Calculations on CsAuSe (No. 63) with r²SCAN+rVV10 yield a magnetic moment of 0.00 μ_B/atom.
With r2SCAN, we obtain for Ti3SbH (No. 194) a V/N of 14.3 A^3/atom.
Calculations on BaMn2SiP (No. 107) with r2SCAN yield a heat of formation of -0.68 eV per atom.
With r2SCAN, we obtain for Ni2AlGeSi2 (No. 160) a D_calc of 5.51 g/cm³, a cohesive energy of 4.76 eV per atom and a DOS at the Fermi level of 0.17 per eV per atom.
With r2SCAN, we obtain for MnFe2B3 (No. 62) a V/N of 8.3 A^3/atom.
Calculations on Cs4RbAu5 (P4/m) with HSEsol yield a heat of formation of -0.16 eV per atom.
With PBE, we obtain for TbCoGa (Pnma) a D_calc of 8.95 g/cm³, an E_compound − E_competing phases of 20 meV atom⁻¹ and a DOS at the Fermi level of 0.84 per eV per atom.
Calculations on SrFeH8 (Cmcm) (no spin) with PBE yield a heat of formation of -0.20 eV per atom.
With r2SCAN, we obtain for Hf2Ru6B (No. 225) a V/N of 14.2 A^3/atom.
With PBE, we obtain for FeBe5 (No. 216) (no spin) a heat of formation of -0.07 eV per atom.
Calculations on stibnite (antimony trisulfide) with PBE yield a magnetic moment of 0.00 μ_B/atom.
With PBE, we obtain for Pd5Pt4Pb (No. 65) a heat of formation of -0.10 eV per atom.
Calculations on VMoBe4 (No. 186) with r2SCAN yield a magnetic moment of 0.00 μ_B/atom.
With r²SCAN+rVV10, we obtain for LiLa2Rh2 (No. 127) a heat of formation of -0.51 eV per atom.
With r²SCAN+D3, we obtain for LiSrBi (Pnma) a heat of formation of -1.03 eV per atom.
Calculations on V2Co10PdPt3 (No. 25) with r2SCAN yield a V/N of 12.2 A^3/atom.
With the RPA on the volume (on PBEsol's orbitals), we obtain for α-LiGaO2 (R-3m) a RPA equilibrium volume of 8.86 A^3/atom. In the lab, LiGaO2 (Pna21) shows a volume of 10.75 Å³/atom (diffraction).
Calculations on half-Heusler LuNiBi with r2SCAN yield a heat of formation of -0.69 eV per atom.
With PBE, we obtain for CsGdZnSe3 (No. 63) a D_calc of 5.15 g/cm³, an E_compound − E_competing phases of -35 meV atom⁻¹ and a cohesive energy of 3.66 eV per atom. As measured, it has a density of 5.439 g/cm³ (orthorhombic, 153 K, X-ray density).
Calculations on Ca3OsH6 (No. 36) with r2SCAN yield a D_calc of 3.73 g/cm³ and a cohesive energy of 3.39 eV per atom.
With HSE06, we obtain for Bi2TeSe2 (No. 156) a computed minimum vertical gap between the valence and conduction bands of 0.93 eV. As measured, Bi2TeSe2 (alloy, R-3m) has a band gap of 0.25 eV (ARPES at 10-80 K).
Calculations on ScCo3C (No. 221) (no spin) with r2SCAN yield a K_0 of 230 GPa.
Calculations on Ba2SmFe3O8 (No. 123) with r²SCAN+U yield a V/N of 13.2 A^3/atom.
With HSE06, we obtain for Lu2WO6 (No. 13) a heat of formation of -3.08 eV per atom.
With r2SCAN, we obtain for Zr2ZnB2 (No. 194) a D_calc of 6.34 g/cm³, a cohesive energy of 5.74 eV per atom and a DOS at the Fermi level of 0.16 per eV per atom.
With r²SCAN+U, we obtain for Rb2MoF6 (No. 164) (remark: the magnetic order is undecided) a site magnetic moment (max.) of 1.11 μ_B, a saturation magnetization of 0.16 T and an energy by which FM order is favored over the best competing order of 0.0 meV per magnetic atom.
Calculations on SbB3O6 (C2) with r²SCAN+D4 yield a V/N of 10.7 A^3/atom.
With r2SCAN, we obtain for Ce3Ni13B2 (No. 191) a V/N of 12.7 A^3/atom.
Calculations on CoSiP (No. 31) with the learned potential PET-OMATPES, at its own relaxed structure and not DFT's yield a V (MLIP-relaxed) of 12.88 A^3/atom, a ML-potential formation energy at its own relaxed geometry of -0.326 eV per atom and an energy above hull after MLIP-only relaxation of 141 meV atom⁻¹.
Calculations on NaCoF4 (No. 14) with r²SCAN+U yield a V/N of 12.5 A^3/atom.
With HSEsol, we obtain for CsIn2NbSe6 (No. 1) a computed minimum vertical gap between the valence and conduction bands of 2.18 eV and a D_calc of 4.92 g/cm³.
Calculations on Rb5KS3 (No. 62) with r²SCAN+rVV10 yield a magnetic moment of 0.00 μ_B/atom.